Experiment gives LiI (Fm-3m) a Poisson's ratio of 0.264 (single crystal, 300 K), a longitudinal speed of sound of 2.846 km/s (isotropic speed), a transverse speed of sound of 1.609 km/s (NaCl structure, polycrystal, derived from elastic constants and density, VRH average) and a Debye temperature of 176 K (from elastic constants). At the PBEsol level, rock-salt lithium iodide shows a ν_VRH of 0.229, a longitudinal acoustic velocity (polycrystalline average) of 3.138 km/s, a transverse wave speed cT in a polycrystalline solid of 1.861 km/s and a Debye temperature from elastic wave velocities of 207.9 K.
At the PBEsol level, Al6P2AsSb3 in Pmm2 shows a volume per atom of 24.9 Å³/atom.
According to PBEsol, AuNiSnBi in P3m1 has a ρλ along the c-axis of 15.20 10⁻¹⁶ Ω m².
According to PBE, SrCd3F8 in Pm-3m (pressurized to 8 GPa) has a volume per atom of 13.4 Å³/atom.
At the PET-OMAD-S (machine-learned potential) level, InBAl2Sb4 in Pmm2 shows an arithmetic mean of the Voigt and Reuss shear moduli of 26.91 GPa and an isotropic Young's modulus in the Voigt–Reuss–Hill (VRH) scheme of 69.39 GPa.
At the GFN1-xTB (tight binding) level, SiGe3 in P3m1 (remark: without LO-TO splitting) shows a highest optical phonon frequency at Γ of 324 cm-1.
According to PBEsol, MgCdCa2O4 in P3m1 has a calculated minimum direct band gap of 1.450 eV.
At the PBEsol level, Sr2CuSbO6 in Fm-3m (+2% uniaxial strain along [001], other dimensions held) shows a net magnetic moment μ of 0.00 μB per atom.
Experiment gives ZnTe (P63mc) a band gap of 2.3 eV (nanostructure, micro-photoluminescence of single nanowires at room temperature). At the B3LYP level, wurtzite zinc telluride shows a calculated energy gap of 2.58 eV.
At the TPSS level, ZnCu2P2 in I4/mmm shows a density of states within about 0.2 eV of the Fermi energy of 0.309 states/eV per atom.
At the CHGNet 0.3.0+D3(BJ) (machine-learned potential) level, β-tin(IV) nitride (uniaxial strain ∥ [0001]: -4.5%) shows a volume per atom of 16.8 Å³/atom.
At the PBEsol level, Li2Mg2CO in R3m (at 6 GPa) shows a volume per atom of 10.6 Å³/atom.
According to HSE06@PBE, cubic potassium niobium oxide has a calculated energy gap of 3.35 eV.
At the PBEsol level, HfWSi4 in P2/c shows a volume per atom of 14.5 Å³/atom.
According to r2SCAN, HgV2P4O14 in P-1 has a largest on-site spin moment of 1.839 Bohr magnetons.
Measurements on NbO2 (I41/a) find a volume of 11.69 Å³/atom (diffraction). At the MACE-MPA-0 (machine-learned potential) level, rutile niobium dioxide in P42/mnm shows a volume per atom of 12.2 Å³/atom.
According to PBEsol, Ag2AuIn in Fm-3m has a density of states within about 0.2 eV of the Fermi energy of 0.286 states/eV per atom and an average Fermi velocity of 12.66 10⁵ m/s.
At the PBEsol level, ZnSnS2 in R-3m shows a heat of formation of -0.45 eV atom⁻¹.
According to PBEsol, tin monophosphide in P-6m2 has a density of states within about 0.2 eV of the Fermi energy of 0.390 states/eV per atom, an average Fermi velocity of 10.47 10⁵ m/s and an energy relative to the I4mm phase of 157.5 meV/atom.
According to RPBE, RhCoAl2 in P4/mmm has a min. optical phonon freq. at Γ (imag. as negative) of 161.6 cm-1.
At the PW91 level, Ba3ZrTi2O9 in Pmm2 (pressurized to 10 GPa) shows a calculated minimum direct band gap of 2.409 eV.
At the MACE-MPA-0 (machine-learned potential) level, FeCo2Pt in Pmm2 (remark: without LO-TO splitting) shows a highest optical phonon frequency at Γ of 212 cm-1.
At the PBE+U level, Rb2Ni3HfF12 in R-3m shows a volume per atom of 16.7 Å³/atom.
At the WC level, barium aluminum tantalate in Fm-3m (remark: doubtful: it includes the strain energy of another functional's geometry) shows a heat of formation of -3.09 eV atom⁻¹.